LDA predicts that KNaTiF6 (P312) (+1% biaxial strain parallel to (10-10)) has an atomic volume of 15 Å^3/atom.
SevenNet-l3i5 (machine-learned potential) gives Sc2ZrPt3 (Immm) an atomic volume of 19 Å^3/atom.
In the lab, ZnAs2 (P21/c) shows a volume of 23.29 Å³/atom (diffraction). SevenNet-0 (machine-learned potential) predicts that ZnAs2 (I4122) has an atomic volume of 22 Å^3/atom.
HSE06 predicts that NaHg2GaTe4 (I-42m) has an atomic volume of 35 Å^3/atom.
PET-OMat-S (machine-learned potential) predicts that ordered Ta2.5Nb1.5Au (Amm2) has an atomic volume of 18 Å^3/atom.
PET-OMat-S (machine-learned potential) gives BaMg2AgIn (I4mm) an atomic volume of 29 Å^3/atom.
When Tl3TaS4 (I-43m) is measured, the volume is 28.20 Å³/atom (diffraction). PET-OMat-S (machine-learned potential) predicts that Tl3TaS4 (I-43m) has an atomic volume of 30 Å^3/atom.
PET-MAD-S 1.6+D3(BJ) (machine-learned potential) gives La3YTeSe3At4 (Cm) an atomic volume of 38 Å^3/atom.
SOGGA11 predicts that TiSi2C3 (P63mc) (ε_[0001] = +3%, uniaxial) has an atomic volume of 11 Å^3/atom.
optB86b-vdW gives Hf3CN2 (Immm) an atomic volume of 12 Å^3/atom.
PBEsol predicts that AlB4Sb5 (R3m) has an atomic volume of 20 Å^3/atom.
HSE06 gives LaSc3S4 (Pm-3m) an atomic volume of 20 Å^3/atom.
PBEsol predicts that HfPtGe (P-62m) has an atomic volume of 17 Å^3/atom.
PBEsol predicts that Fr2WOCl5 (I4mm) (under 4 GPa) has an atomic volume of 25 Å^3/atom.
MACE-MPA-0 (machine-learned potential) predicts that ZrTiNbN3 (Imm2) has an atomic volume of 11 Å^3/atom.
revTPSS predicts that MgAs2 (I4122) (under 3 GPa) has an atomic volume of 22 Å^3/atom.
MACE-MPA-0 (machine-learned potential) predicts that La3Tl3Se2STe3 (Cm) has an atomic volume of 35 Å^3/atom.
LDA predicts that Cu3AgIn (Cm) has an atomic volume of 14 Å^3/atom.
Experiment gives NaAuSe2 (P21/c) a volume of 23.74 Å³/atom (diffraction). PET-OMAD-S (machine-learned potential) predicts that NaAuSe2 (C2/m) has an atomic volume of 26 Å^3/atom.
PBEsol gives NaLi5 (P-62m) an atomic volume of 23 Å^3/atom.
HSE06 predicts that ordered Sn0.3Si0.7 (I-4m2) has an atomic volume of 24 Å^3/atom.
MACE-MPA-0+D3(BJ) (machine-learned potential) predicts that HgGeF6 (R-3) has an atomic volume of 14 Å^3/atom.
r²SCAN gives TiVC (I-42d) an atomic volume of 12 Å^3/atom.
When unstrained PbO2 (P42/mnm) is measured, the volume is 13.88 Å³/atom (diffraction). LDA gives plattnerite (PbO2) (+1.5% biaxial strain parallel to (110)) an atomic volume of 14 Å^3/atom.
CHGNet 0.3.0 (machine-learned potential) gives BeZnSe2 (P-4m2) (ε_[001] = -2%, uniaxial) an atomic volume of 20 Å^3/atom.
OFR2 gives Au2ZnSiTe4 (I-42m) an atomic volume of 29 Å^3/atom.
Experiment gives AuCu (P4/mmm) a volume of 14.39 Å³/atom (diffraction). r²SCAN gives L11-ordered AuCu an atomic volume of 15 Å^3/atom.
PET-OMat-S (machine-learned potential) gives Ba2PbSnSe3S (Pm) (ε_[001] = +2%, uniaxial) an atomic volume of 33 Å^3/atom.
PET-MAD-S 1.6 (machine-learned potential) gives ZrTa2CN2 (I4mm) an atomic volume of 11 Å^3/atom.
PET-OMat-S (machine-learned potential) predicts that In6P5Sb (P3m1) has an atomic volume of 28 Å^3/atom.
r²SCAN predicts that SrPtCu (P-6m2) has an atomic volume of 22 Å^3/atom.
r²SCAN gives Zn2SnTe4 (P-42m) an atomic volume of 32 Å^3/atom.